Simulation summary

## Cu2FeSiSe4 (I-42m)
HSE06 hybrid DFT results
calculated band gap: 2.06 eV

## t-platinum dibismuthide
r2SCAN+D4 results
calculated band gap: 0.00 eV
measured: band gap 0 eV (trigonal layered, metallic, no gap)

## In3As2P (P3m1)
HSE06 hybrid DFT results
calculated band gap: 0.68 eV
measured: In3As2P (alloy, F-43m): band gap 0.7 eV (0 K, transmission edge and photoluminescence)

## Sc3C2O (Immm), ISPIN = 1
r2SCAN meta-GGA results
calculated band gap: 0.00 eV

## ErCo2Zn2C (P4/mmm)
r2SCAN meta-GGA results
remark: 4f levels left out
calculated band gap: 0.00 eV

## 2H ε-gallium selenide
DD-r2SCANH with spin-orbit coupling results
calculated band gap: 2.18 eV
measured: band gap 2.0 eV (300 K)

## Ge5As4P25 (C2)
HSE06 hybrid DFT results
calculated band gap: 0.85 eV

## Tl2In10Sn3Te19 (C2)
HSE06 hybrid DFT results
calculated band gap: 1.39 eV

## PbPtSe3 (Pnma)
HSE06 hybrid DFT results
calculated band gap: 0.52 eV

## 2H-BaMnO3 (P63/mmc)
r2SCAN+U results
calculated band gap: 2.75 eV

## KCu2VTe4 (Ama2)
HSE06 hybrid DFT results
calculated band gap: 1.05 eV

## HgZnBe2Te4 (P-4m2)
DD-r2SCANH with spin-orbit coupling results
calculated band gap: 1.59 eV

## KBC5 (P-6m2)
GW (G0W0 from r2SCAN) results
calculated band gap: 0.85 eV

## Ta3Zn3C (Fd-3m)
r2SCAN meta-GGA results
calculated band gap: 0.00 eV

## SiO2 (silica) (C2/m)
HSE06 hybrid DFT results
calculated band gap: 7.35 eV
measured: SiO2 (hexagonal, P3121): band gap 8.9 eV (direct)

## CsNdW2O8 (C2/c)
HSE06 hybrid DFT results
remark: 4f levels left out
calculated band gap: 5.20 eV